DFT (r2SCAN) run on CdAg4P12 in #14 finished: volume = 19.5 A^3/atom
r2SCAN+rVV10 run on Bi2Y7CsTe6 in #166 finished: volume = 31.8 A^3/atom
DFT (r2SCAN) run on TcSc3C4 in #71 finished: volume = 11.6 A^3/atom
DFT (r2SCAN) run on Al2Zn2CaGe2 in #187 finished: volume = 20.5 A^3/atom
DFT (r2SCAN) run on V2PbSrLi2O8 in #7 finished: volume = 14.1 A^3/atom
DFT (r2SCAN) run on Ti2HgCaO6 in #146 finished: volume = 11.4 A^3/atom
r2SCAN+rVV10 run on CdCaSiS4 in #40 finished: volume = 22.1 A^3/atom
r2SCAN+rVV10 run on GeS2 in #65 finished: volume = 23.8 A^3/atom; vs lab value: GeS2 (I-42d): volume 22.88 Å³/atom (diffraction)
hybrid DFT (HSE06) run on BaI2 in #205 finished: volume = 51.2 A^3/atom; vs lab value: BaI2 (Pnma): volume 42.18 Å³/atom (diffraction)
DFT (r2SCAN) run on GaNi in #191 finished: volume = 13.9 A^3/atom; vs lab value: GaNi (Pm-3m): volume 12.09 Å³/atom (diffraction)
r2SCANh run on VTaO4 in #65 finished: volume = 11.0 A^3/atom
DFT (r2SCAN) run on MgHf3N in Cmcm finished: volume = 17.8 A^3/atom
hybrid DFT (HSE06) run on Sc2CS in P63/mmc finished: volume = 15.2 A^3/atom
DFT (r2SCAN) run on AuCuSiTe3 in #9 finished: volume = 27.6 A^3/atom
DFT (r2SCAN) run on RbSbSiO5 in #33 finished: volume = 14.5 A^3/atom
DFT (r2SCAN) run on LiSrC2N3O in #63 finished: volume = 14.8 A^3/atom